CrMnF<sub>5</sub> (space group C2/c); r2SCAN+U; theoretical band gap: 2.4 eV
GaNa<sub>5</sub>Ge<sub>2</sub> (space group Ibam); HSE06; theoretical band gap: 0.0 eV
CuAg<sub>2</sub>AsSe<sub>4</sub> (space group I-4); HSE06; theoretical band gap: 0.4 eV
Fe5Ga3Ge2 (space group Cmcm); r2SCAN; theoretical band gap: 0.0 eV
Zr3AsTe3 (space group P21/m); r2SCAN; theoretical band gap: 0.0 eV
SnAl<sub>2</sub>Te (space group I-42d); HSE06; theoretical band gap: 1.6 eV
InBiO<sub>2</sub> (space group P6<sub>3</sub>/mmc); HSE06; theoretical band gap: 0.0 eV
Au<sub>2</sub>La<sub>4</sub>O (space group I4/mmm); r2SCAN; theoretical band gap: 0.0 eV
Sc<sub>2</sub>Ba<sub>3</sub>O<sub>5</sub>Cl<sub>2</sub> (space group I4/mmm); HSE06; theoretical band gap: 5.2 eV
W<sub>2</sub>FeYO<sub>8</sub> (space group P-1); r2SCAN+U; theoretical band gap: 0.9 eV
SrN<sub>6</sub> (space group Fddd); HSE06; theoretical band gap: 5.0 eV
β-FeNaO<sub>2</sub>; HSE06; theoretical band gap: 4.7 eV
Sc4IrGa12 (space group Im-3m); r2SCAN; theoretical band gap: 0.0 eV
RbPO<sub>2</sub>F<sub>2</sub> (space group Pnma); HSE06; theoretical band gap: 7.3 eV
CdZn3S4 (space group P-43m); HSE06; theoretical band gap: 2.9 eV [measured: Cd0.25Zn0.75S (alloy, P63mc): band gap 3.2 eV (film, optical absorption)]
CdLiRbO<sub>2</sub> (space group C2/m); HSE06; theoretical band gap: 2.9 eV